{"formula": "AuAlTe2", "sg": "I-42d", "xc": "r2SCAN", "theoretical smallest direct gap [eV]": 0.756}
{"formula": "tetragonal ULi₂F₈", "sg": "I4/mmm", "xc": "HSE06", "volume [Å³/atom]": 12.6}
{"formula": "rhombohedral TiPbZnMgO₆", "sg": "R3", "case": "on the lattice of MgZnPbMnO6", "xc": "PBEsol", "hole mass (harmonic mean over directions) [m_e]": 1.952}
{"formula": "trigonal Zn₇CdTe₈", "sg": "P3m1", "xc": "MACE-MPA-0 (machine-learned potential)", "remark": "without LO-TO splitting", "highest zone-center phonon frequency [cm-1]": 182}
{"formula": "monoclinic InSb₃STe₅", "sg": "Cm", "xc": "r2SCAN", "remark": "doubtful: it includes the strain energy of another functional's geometry", "formation energy [eV/atom]": -0.21}
{"formula": "V5Ga4", "sg": "I4/mmm", "case": "+2.25% biaxial strain in the (001) plane", "xc": "r2SCAN", "lattice constant a [Å]": 8.780, "lattice constant c [Å]": 3.328, "density [g/cm³]": 6.908, "mean distance to the nearest neighbour [Å]": 2.580, "shortest distance from V to its first shell of neighbours [Å]": 2.552, "longest distance from V to its first shell of neighbours [Å]": 3.022}
{"formula": "orthorhombic C₂N₂S", "sg": "Pbca", "case": "+1% biaxial strain in the (100) plane", "xc": "r²SCAN+D3(BJ)-ATM", "mean electron effective mass [m_e]": 1.66}
{"formula": "triclinic C₂H₈Cl₂N₄Se₂Zn", "sg": "P1̄", "xc": "MACE-MPA-0+D3(BJ) (machine-learned potential)", "lowest optical phonon at the zone centre (negative if imaginary) [cm⁻¹]": 32.23}
{"formula": "hexagonal Pd₂Pt₇", "sg": "P6̄2m", "xc": "PET-OMat-S (machine-learned potential)", "bulk modulus [GPa]": 218}
{"formula": "ψ-In₂Au₃", "experiment": "a = 4.537, c = 5.659 Å (X-ray diffraction)", "xc": "r2SCAN", "lattice constant a [Å]": 4.621, "lattice constant c [Å]": 5.738, "density [g/cm³]": 12.84, "mean distance to the nearest neighbour [Å]": 2.793, "shortest distance from Au to its first shell of neighbours [Å]": 2.770, "longest distance from Au to its first shell of neighbours [Å]": 2.954}
{"formula": "cubic tricopper arsenide (Cu₃As)", "sg": "Pm3̄m", "xc": "HSE06", "theoretical band gap [eV]": 1.72}
{"formula": "monoclinic Sn₂CaO₅", "sg": "C2/c", "xc": "r2SCAN", "volume [Å³/atom]": 14.1}
{"formula": "Mg2CdZnS4", "sg": "P3m1", "xc": "HSE06", "mean electron effective mass [m_e]": 0.24}
{"formula": "FeNi3", "sg": "P4/mmm", "experiment": "FeNi3 (Pm-3m): ordered moment = 3 μB (for Fe, ordered alloy, approximate value, neutron scattering)", "xc": "r2SCAN", "remark": "not the ground state", "density of states within about 0.4 eV of the Fermi level [states/eV per atom]": 0.834, "spin polarisation near the Fermi level [%]": -31.23, "largest spin moment on one atom [μB]": 3.325}
{"formula": "CuInTe2", "sg": "I-42d", "case": "-2.25% uniaxial strain along [001], other dimensions held", "xc": "HSE06", "mean distance to the nearest neighbour [Å]": 2.639, "shortest distance from In to its first shell of neighbours [Å]": 2.795, "longest distance from In to its first shell of neighbours [Å]": 2.795}
{"formula": "rhombohedral MnPbC₂O₆", "sg": "R3̄m", "xc": "r2SCAN", "formation energy [eV/atom]": -1.60}
{"formula": "RhPt7", "sg": "Fm-3m", "xc": "GAM", "formation energy [eV/atom]": 0.01}
{"formula": "tetragonal Hg₂ZrSb", "sg": "I4̄m2", "case": "-0.8% biaxial strain in the (001) plane", "xc": "r²SCAN+SOC", "density of states within about 0.2 eV of the Fermi level [states/eV per atom]": 0.487, "mean Fermi velocity [10⁵ m/s]": 4.544}
{"formula": "NiCrSb2", "sg": "P63/mmc", "xc": "HSE06", "remark": "not the ground state", "elastic constant C13 [GPa]": 56.97, "elastic constant C33 [GPa]": 107.1, "elastic constant C44 [GPa]": 23.17, "largest spin moment on one atom [μB]": 4.156, "Poisson's ratio (Hill average)": 0.360, "longitudinal speed of sound in a polycrystal [km/s]": 3.814}
{"formula": "hexagonal Ga₂Al₆Mn", "sg": "P6̄2m", "xc": "PBEsol+DMFT", "largest lasting moment of a d shell in the paramagnet [μB]": 0.280, "largest instantaneous moment of a d shell [μB]": 1.855, "mass enhancement of the quasiparticles": 1.140}
{"formula": "orthorhombic AlCa₂Ba", "sg": "Cmcm", "xc": "PBEsol", "volume [Å³/atom]": 38.0}
{"formula": "Mn2Ir3Zn", "sg": "P4/mmm", "xc": "PBEsol", "remark": "not the ground state", "density [g/cm³]": 16.25, "mean distance to the nearest neighbour [Å]": 2.554, "lattice constant a [Å]": 2.664, "lattice constant c [Å]": 10.83, "mean distance from the Mn site to its 12 nearest neighbours [Å]": 2.595}
{"formula": "cubic CoRu₇", "sg": "Fm3̄m", "case": "+1.6% biaxial strain in the (001) plane", "xc": "LDA", "volume [Å³/atom]": 13.0}
{"formula": "triclinic C₂₃H₁₂F₃NO₆Te₄", "sg": "P1̄", "xc": "HSE06+D3(BJ)", "remark": "doubtful: it includes the strain energy of another functional's geometry", "formation energy [eV/atom]": -0.21}